## VRh (P4/mmm)
DFT-r2SCAN results
unit-cell edge length a: 2.719 Å
cell length c: 3.624 Å
theoretical density: 9.534 g/cm3
average nearest-neighbour interatomic distance: 2.642 Å
minimum first-shell distance around Rh: 2.642 Å
distance from rhodium to the furthest atom in its first coordination sphere: 2.719 Å
measured: a = 2.749, c = 3.595 Å (diffraction)

## AlGa4P5 (I-4m2, #119)
DFT-r2SCAN results
unit-cell edge length a: 3.860 Å
cell length c: 27.23 Å
theoretical density: 3.772 g/cm3
average nearest-neighbour interatomic distance: 2.361 Å
minimum first-shell distance around P: 2.360 Å
distance from phosphorus to the furthest atom in its first coordination sphere: 2.365 Å

## GeBi2Te4 (R-3m, #166), -2.4% uniaxial strain along [11-20]
r²SCAN+rVV10 results
unit-cell edge length a: 4.322 Å
cell length c: 42.48 Å
theoretical density: 7.367 g/cm3
average nearest-neighbour interatomic distance: 3.009 Å
minimum first-shell distance around Bi: 3.034 Å
distance from bismuth to the furthest atom in its first coordination sphere: 3.254 Å
measured: unstrained GeBi2Te4 (R-3m): a = 4.28, c = 39.2 Å (diffraction); unstrained GeBi2Te4 (trigonal, R-3m): density = 7.512 g/cm³ (X-ray density)

## NbFeF6 (Fm-3m, #225), spins alternating (111) planes
DFT-PBEsol results
unit-cell edge length a: 7.994 Å
theoretical density: 3.416 g/cm3
average nearest-neighbour interatomic distance: 1.964 Å

## Zr3S5Te (P3m1, #156)
r²SCAN+D3(BJ) results
unit-cell edge length a: 3.714 Å
cell length c: 18.07 Å
theoretical density: 4.320 g/cm3
average nearest-neighbour interatomic distance: 2.599 Å

## C20H14N4 (P-1, #2), at 1.5 GPa
HSE06+D3 results
unit-cell edge length a: 5.516 Å
b: 7.730 Å
cell length c: 8.312 Å
theoretical density: 1.520 g/cm3
average nearest-neighbour interatomic distance: 1.156 Å
minimum first-shell distance around C: 1.076 Å

## Cu2ZnSnS4 (Pmn21), at 12 GPa
DFT-HSE06 results
unit-cell edge length a: 7.333 Å
b: 6.363 Å
cell length c: 6.110 Å
theoretical density: 5.119 g/cm3
average nearest-neighbour interatomic distance: 2.234 Å
minimum first-shell distance around Zn: 2.251 Å
measured: Cu2ZnSnS4 (tetragonal, I-4) at ambient pressure: density = 4.6 g/cm³

## In2Pu (Cmmm, #65), +0.75% biaxial strain in the (100) plane
DFT-PBEsol results
remark: not the ground state
unit-cell edge length a: 5.043 Å
b: 8.885 Å
cell length c: 3.175 Å
theoretical density: 11.06 g/cm3
average nearest-neighbour interatomic distance: 3.004 Å
minimum first-shell distance around Pu: 3.175 Å

## In2Al4As5Sb (P3m1), +0.5% biaxial strain in the (0001) plane
DFT-HSE06 results
unit-cell edge length a: 4.180 Å
cell length c: 20.52 Å
theoretical density: 4.459 g/cm3
average nearest-neighbour interatomic distance: 2.514 Å
minimum first-shell distance around As: 2.459 Å
distance from arsenic to the furthest atom in its first coordination sphere: 2.648 Å

## Sn2Si5C4Ge3 (R3m), at 1 GPa
r²SCAN+rVV10 results
unit-cell edge length a: 3.185 Å
cell length c: 77.63 Å
theoretical density: 4.702 g/cm3
average nearest-neighbour interatomic distance: 2.094 Å
minimum first-shell distance around Si: 1.796 Å
distance from silicon to the furthest atom in its first coordination sphere: 2.478 Å

## MgSiO3 post-perovskite (Cmcm, #63)
DFT-HSE06 results
unit-cell edge length a: 2.679 Å
b: 9.081 Å
cell length c: 6.641 Å
theoretical density: 4.127 g/cm3
average nearest-neighbour interatomic distance: 1.840 Å
minimum first-shell distance around Si: 1.787 Å
measured: MgSiO3 (enstatite, Pbca): density = 3.19 g/cm³ (initial density before shock)

## Pt5Au (C2/m, #12), at 16 GPa
DFT-r2SCAN results
unit-cell edge length a: 9.158 Å
b: 2.739 Å
cell length c: 7.815 Å
theoretical density: 21.94 g/cm3
average nearest-neighbour interatomic distance: 2.734 Å
mean Au-site bond distance (CN = 12): 2.767 Å

## InIrSr2O6 (C2/m, #12), +0.75% biaxial strain in the (001) plane
DFT-r2SCAN results
unit-cell edge length a: 9.921 Å
b: 5.710 Å
cell length c: 5.777 Å
theoretical density: 7.219 g/cm3
average nearest-neighbour interatomic distance: 2.097 Å
minimum first-shell distance around In: 2.141 Å

## MoW3S8 (Imm2, #44), -3% biaxial strain in the (010) plane
r²SCAN+D3(BJ) results
unit-cell edge length a: 3.074 Å
b: 25.04 Å
cell length c: 5.325 Å
theoretical density: 7.325 g/cm3
average nearest-neighbour interatomic distance: 2.384 Å
minimum first-shell distance around W: 2.380 Å

## Sn6CuAu3Ni2 (P-31m, #162), +1% biaxial strain in the (0001) plane
DFT-r2SCAN results
unit-cell edge length a: 7.266 Å
cell length c: 5.275 Å
theoretical density: 10.22 g/cm3
average nearest-neighbour interatomic distance: 2.645 Å
minimum first-shell distance around Au: 2.637 Å
distance from gold to the furthest atom in its first coordination sphere: 2.889 Å

## S (P3221), +3% biaxial strain in the (11-20) plane
HSE06+D3 results
unit-cell edge length a: 8.181 Å
cell length c: 4.456 Å
theoretical density: 1.898 g/cm3
average nearest-neighbour interatomic distance: 2.055 Å
minimum first-shell distance around S: 2.053 Å
distance from sulfur to the furthest atom in its first coordination sphere: 2.058 Å
measured: unstrained S (rhombic α, Fddd): density = 2.07 g/cm³ (293 K)